We ran PET-OMat-S (machine-learned potential) on NiRuSi4 [P4/mmm] and found that its volume per atom is 14.3 Å³ per atom.
When Al4N2SbP [Pm] is calculated with PBE, the volume per atom is 16.5 Å³ per atom.
We ran rVV10 on TiMoS4 [P-1] and found that its volume per atom is 18.8 Å³ per atom.
When PbMgO2 [P4mm] is calculated with r2SCAN+rVV10, the volume per atom is 17.5 Å³ per atom.
When SiGe3 [P-4m2] is calculated with PBEsol, the volume per atom is 22.0 Å³ per atom.
When Mg2Mn3O8 [C2/m] is calculated with MACE-MPA-0 (machine-learned potential), the volume per atom is 10.8 Å³ per atom.
We ran PBEsol on rock-salt ZnO and found that its volume per atom is 9.7 Å³ per atom. Measurements on ZnO (P63mc) find a volume of 11.90 Å³/atom (293 K, diffraction).
We ran PBEsol on InGaScY3N6 [Cm] and found that its volume per atom is 12.8 Å³ per atom.
We ran PBEsol on Al3InP2O10 [P1] and found that its volume per atom is 10.3 Å³ per atom.
We ran PBE on PtRuGeSi [P2_1] and found that its volume per atom is 14.4 Å³ per atom.
When AlBN2 [Cm] is calculated with PET-OMat-S (machine-learned potential), the volume per atom is 8.1 Å³ per atom.
We ran GFN1-xTB (tight binding) on InGa3Al4P6As2 [Cm] and found that its volume per atom is 22.4 Å³ per atom.
We ran PBEsol on Ta3AsP2 [Cm] and found that its volume per atom is 16.0 Å³ per atom.
We ran r2SCAN on HgCdTe2 [P-4m2] and found that its volume per atom is 35.4 Å³ per atom.
When BaNi2As2 [C2/m] is calculated with MACE-MPA-0 (machine-learned potential), the volume per atom is 20.4 Å³ per atom.
When CoCuBaAs2 [I-4m2] is calculated with PET-OMat-S (machine-learned potential), the volume per atom is 20.8 Å³ per atom.
We ran PBE on Sn2GeSi [C2/m] and found that its volume per atom is 28.5 Å³ per atom.
We ran PET-MAD-S 1.6 (machine-learned potential) on Na2NiF6 [Fm-3m] and found that its volume per atom is 11.9 Å³ per atom.
We ran PW91 on gray antimony (Sb) and found that its volume per atom is 31.6 Å³ per atom. Experimentally, it has a volume of 30.21 Å³/atom (299 K, diffraction).
We ran PBEsol on AuK2As [Cmcm] and found that its volume per atom is 28.8 Å³ per atom.
When B27 TiSi is calculated with r2SCAN, the volume per atom is 14.7 Å³ per atom.
When OsS2 [Pnnm] is calculated with r2SCAN, the volume per atom is 15.6 Å³ per atom. Experiment gives OsS2 (Pa-3) a volume of 14.79 Å³/atom (diffraction).
We ran PBEsol on CdZnK2O3 [P2_1] and found that its volume per atom is 16.4 Å³ per atom.
When ZrGeSi4O12 [C222] is calculated with MACE-MPA-0+D3(BJ) (machine-learned potential), the volume per atom is 15.9 Å³ per atom.